DFT results

Crystal	Symmetry	Case	Functional	Result	experimental value
Zr2NbBeB5	P3m1	-	DFT (r2SCAN)	density ρ 6.11 g/cm3; energy relative to competing phases 30 meV atom⁻¹; atomization energy per atom 6.76 eV per atom; Fermi-level density of states 0.11 per eV per atom	-
zirconium platinum germanide (ZrPtGe)	F-43m, no. 216	-	DFT (r2SCAN)	G-modulus 67 GPa; E-modulus 175 GPa	-
Y2Sc4Si6O21	C2	-	first-order quasi-harmonic phonons in HSE06 (with r²SCAN's k-mesh correction)	mean atomic volume at 300 K from the HSE06 hybrid functional with lattice vibrations included 12.03 Å³ per atom; HSE06 share of the thermal expansion from γ > 0 modes offset by γ < 0 modes at 300 K 18 %	-
bismuth pyrotitanate	Ima2, no. 46	-	r²SCANh	cell volume per atom 13 Å³ per atom	-
lanthanum aluminum nitride (LaAl2N3)	Cmc21, no. 36	-	DD-r²SCANH with spin-orbit coupling	computed band gap E_g 3.2 eV	-
molybdenum ruthenium aluminum boride (Mo4RuAl6B4)	Immm, no. 71	-	DFT (r2SCAN)	computed band gap E_g 0.0 eV	-
rubidium potassium gold bromide (Rb3KAu3Br)	R-3m, no. 166	carriers: holes	PBEsol, with HSE06's band energies	μ_p along the axis of maximum hole mobility, from full matrix elements 110 cm2/V·s; in-plane hole mobility (ab plane of a tetragonal, trigonal or hexagonal crystal) 100 cm2/V·s; μ_h along c (tetragonal, trigonal or hexagonal) 110 cm2/V·s; weighted hole mobility μ(m*_DOS/m_e)^(3/2) 11 cm2/V·s; momentum scattering time of holes 14 fs; magnitude of the Seebeck coefficient at a hole concentration of 10¹⁸ cm⁻³ in that model 310 μV/K	-
ordered Sb2Te2Se0.5S0.5	R-3m, no. 166	-	r²SCAN+rVV10	cell volume per atom 31 Å³ per atom	-
CsZn2GeP3	Ama2	temperature: 300	Boltzmann equation in PET-MAD, on a structure that the potential relaxed and DFT didn't	mean phonon thermal conductivity κ_ph at 300 K from the Peierls-Boltzmann equation with a learned interatomic potential 7.49 W/mK; MLIP-BTE lattice thermal conductivity κ_L in the best-conducting direction at 300 K 7.95 W/mK; smallest principal value of the MLIP-based BTE lattice thermal conductivity tensor at 300 K 6.83 W/mK; κ_L,max/κ_L,min at 300 K (MLIP, BTE) 1.16; direction-averaged LTC in the isotopically pure limit at 300 K (MLP-based phonon BTE) 7.59 W/mK; average fractional linewidth Γ/ω at T = 300 K from the phonon BTE with an ML potential 1.26 %	-
potassium titanium tungsten oxide (K2TiW3O12)	Pn-3m, no. 224	temperature: 600	self-consistent phonons (a learned potential corrected by r²SCAN+U, on DFT's structure as the potential relaxed it when warm)	lowest static mode frequency ω_min of the superlattice at 600 K, calculated by SCPH using an interatomic potential corrected to r²SCAN+U 28 cm^-1; lowest static phonon frequency among cell-doubling modes, from SCPH at 600 K using an r2SCAN+U-corrected interatomic potential 28 cm^-1; lowest zone-center optical mode's static frequency at 600 K from SCPH with an MLIP corrected to r2SCAN+U 28 cm^-1; static frequency of the lowest zone-center optical phonon, if polar, at 600 K (SCPH, r2SCAN+U-corrected potential) 28 cm^-1; anharmonicity score at 600 K from SCPH using a potential corrected to the r2SCAN+U level 0.54; V(600 K) from SCPH with an r2SCAN+U-corrected interatomic potential 12.99 Å³ per atom	-
Mg-Ag compound MgAg3	Pmmn, no. 59	-	DFT (r2SCAN)	cell volume per atom 17 Å³ per atom	MgAg3 (Pm-3m): volume 17.34 Å³/atom (diffraction)
Yb-Mg-Pd compound YbMg5Pd	Cmcm, no. 63	spin-orbit: if heavy	Ziman's formula (on r²SCAN's electron-phonon coupling, with PBEsol's spin-orbit correction)	r2SCAN phonon-limited temperature coefficient of resistivity α at 300 K with any correction for spin-orbit coupling 0.364 % per K	-